Simulation summary

compound & space group & case & theory & remark & volume [Å³ per atom] & measured \\
\hline
rhombohedral vanadium sulfide (V$_2$S$_3$) & R-3c & at 6 GPa & HSE06 hybrid DFT & - & 14.4 & - \\
rhombohedral beryllium cadmium zinc telluride (BeCd$_2$ZnTe$_4$) & R3m & +1% biaxial strain in the (0001) plane & MS0 & - & 30.4 & - \\
rhombohedral Si$_2$S$_3$ & R-3m & - & r2SCAN+rVV10+SOC & - & 17.4 & - \\
Mg₄Ca₄SeSTe₆ & Pm, monoclinic & - & r2SCAN meta-GGA & - & 34.2 & - \\
monoclinic MgZn$_4$S$_3$Te$_2$ & Cm & - & HSE06 hybrid DFT & - & 23.9 & - \\
MnO & Cmc21 & - & r2SCAN0 & - & 13.1 & MnO (Fm-3m): volume = 10.97 Å³/atom (diffraction) \\
rhombohedral indium copper oxide (InCu$_3$O$_2$) & R-3m & at 5 GPa & MACE-MPA-0 (machine-learned potential) & doubtful: it relaxed to a cell whose proportions differ from the given one's by over 8% & 14.7 & - \\
Ta3Pd2 & I4/mmm & +1% biaxial strain in the (001) plane & r2SCAN+SOC & - & 16.8 & - \\
tetragonal Mg-Pd-Ga compound Mg$_5$PdGa & P4/mmm & - & r2SCAN meta-GGA & - & 19.9 & - \\
monoclinic LuFCl$_2$ & C2/c & at 12 GPa & DFT (PBEsol) & - & 16.6 & - \\
trigonal Sr-Lu-Pt-Ga compound SrLuPt$_2$Ga$_2$ & P-3m1 & - & HSE06 hybrid DFT & - & 21.6 & - \\
rhombohedral zirconium titanium selenide (ZrTi$_2$Se$_6$) & R-3 & +1.5% biaxial strain in the (0001) plane & GFN1-xTB (tight binding) & doubtful: it relaxed to a cell whose proportions differ from the given one's by over 8% & 21.0 & - \\
triclinic PdSe$_2$Br$_6$ & P-1 & at 4 GPa & rVV10 & - & 26.0 & - \\
monoclinic Mg-Rh-Al-In compound Mg$_2$RhAlIn$_2$ & C2/m & - & PET-MAD-S 1.6 (machine-learned potential) & - & 19.4 & - \\
Li2TlGaTe4 & I-4 & - & SCAN+rVV10 & - & 31.3 & - \\
SnCd3S2Se2 & R3m & - & HSE06 hybrid DFT & - & 22.7 & - \\
2H-CuAlO$_2$ & - & -4.5% uniaxial strain along [1-100] & PET-OMAD-S (machine-learned potential) & - & 9.6 & unstrained CuAlO2 (P63/mmc): volume = 9.99 Å³/atom (diffraction) \\
HfTe2Se & P21/m & - & HSE06+D3(BJ) & - & 24.7 & - \\
hexagonal zinc telluride (ZnTe) & P6$_4$22 & - & r2SCAN meta-GGA & - & 25.9 & ZnTe (F-43m): volume = 28.22 Å³/atom (diffraction) \\
rock-salt InN & - & - & SevenNet-0 (machine-learned potential) & - & 13.1 & InN (P63mc): volume = 15.39 Å³/atom (diffraction) \\
rhombohedral B$_2$PSb & R3m & - & r2SCAN+rVV10 & - & 14.8 & - \\
monoclinic Li-Y-Lu-Bi compound Li$_6$YLuBi$_4$ & C2/m & - & r2SCAN meta-GGA & - & 22.4 & - \\
tetragonal magnesium gallium phosphide (MgGaP) & P4/nmm & - & r2SCAN+rVV10 & - & 19.1 & - \\
trigonal Ta-Ti-Co compound Ta$_2$TiCo$_9$ & P-3m1 & - & PET-MAD-S 1.6 (machine-learned potential) & - & 11.5 & - \\